FePb2 (P42/mnm)
functional: DFT-PBEsol
net magnetic moment: 0.34 μB/atom

AuCuSn8 (C222)
functional: AM05
density of states within about 0.2 eV of the Fermi level: 0.416 states/eV per atom

HfTaTiO6 (Imm2)
functional: MACE-MPA-0 (machine-learned potential)
remark: without LO-TO splitting
highest zone-center phonon frequency: 648 cm-1

K2NiF4-type Sr2TiO4, -2% biaxial strain in the (110) plane
functional: LAK
energy relative to the unstrained cell: 11.29 meV/atom
mean in-plane stress, positive in tension: -6.290 GPa

Mg3SSe2 (I-4m2)
functional: MACE-MPA-0 (machine-learned potential)
elastic constant C44: 26.56 GPa
Poisson's ratio (Hill average): 0.340
longitudinal speed of sound in a polycrystal: 5.173 km/s
transverse speed of sound in a polycrystal: 2.546 km/s
elastic Debye temperature: 287.9 K

Ge3Si3N8 (P-6), -1.2% biaxial strain in the (0001) plane
functional: DFT-PBE
theoretical band gap: 3.42 eV

Pb2HfSnO6 (P4/mmm), on the lattice of Pb2TiSnO6
functional: DFT (LDA)
remark: doubtful
mean electron effective mass: 0.26 m_e

Ca2FeNbO6 (P4/mmm)
functional: DFT-PBE
net magnetic moment: 0.25 μB/atom

tetragonal BaTiO3
functional: hybrid DFT (HSE06)
theoretical band gap: 3.17 eV
measured: band gap 3.2 eV (tetragonal)

TiSi2O6 (C222)
functional: DFT-PBEsol
volume: 15.7 Å³/atom

InGaN2 (P3m1), +1.2% shear strain between [0001] and [1-100]
functional: DFT-PBEsol
mean electron effective mass: 0.05 m_e

InBN2 (P-6m2)
functional: DFT-PBE
lowest optical phonon at the zone centre (negative if imaginary): -668.4 cm⁻¹

Ga2AlSbAs2 (P3m1)
functional: DFT (r2SCAN)
lattice constant a: 4.130 Å
lattice constant c: 10.13 Å
density: 4.861 g/cm³
mean distance to the nearest neighbour: 2.488 Å

BaZrS3 (P63/mmc)
functional: DFT-PBEsol
remark: doubtful: it includes the strain energy of another functional's geometry
formation energy: -1.83 eV/atom

cubic WO3
functional: DFT-PBEsol
remark: doubtful: it includes the strain energy of another functional's geometry
energy relative to the P-421m structure: 33.27 meV/atom

Hf3Ti4N7 (R-3m), +1.6% biaxial strain in the (0001) plane, other dimensions held
functional: DFT-PBE
mean distance to the nearest neighbour: 2.207 Å
shortest distance from Ti to its first shell of neighbours: 2.168 Å
longest distance from Ti to its first shell of neighbours: 2.213 Å

Sn5SSeTe3 (I4mm), on the lattice of Pb5SSeTe3
functional: DFT-PBE
remark: doubtful: the gap is so narrow that the bands may be inverted
hole mass (harmonic mean over directions): 0.116 m_e

Ta2Mo2CN3 (P4/mmm), at 8 GPa
functional: DFT (r2SCAN)
lattice constant a: 4.364 Å
lattice constant c: 4.327 Å
density: 12.25 g/cm³
mean distance to the nearest neighbour: 2.164 Å

Mg4CdCuO6 (P2/m)
functional: DFT (LDA)
net magnetic moment: 0.08 μB/atom

CdZn5S5Se (P3m1), +2% biaxial strain in the (11-20) plane, other dimensions held
functional: PBE+D3
energy relative to the unstrained cell: 9.136 meV/atom
mean in-plane stress, positive in tension: 3.345 GPa

eta2-AlCu, +2% biaxial strain in the (001) plane
functional: DFT (r2SCAN)
volume: 14.0 Å³/atom
measured: unstrained AlCu (C2/m): volume 14.03 Å³/atom (diffraction)

YAuOTe (P3m1)
functional: LAK
remark: doubtful: it includes the strain energy of another functional's geometry
formation energy: -1.46 eV/atom

MnCoS2 (R-3m), +1% uniaxial strain along [0001]
functional: DFT-PBEsol
lattice constant a: 3.410 Å
lattice constant c: 16.14 Å
density: 5.457 g/cm³
mean distance to the nearest neighbour: 2.348 Å
shortest distance from S to its first shell of neighbours: 2.309 Å
longest distance from S to its first shell of neighbours: 2.464 Å

WMo3N2 (C2/m)
functional: PET-OMat-S (machine-learned potential)
volume: 12.3 Å³/atom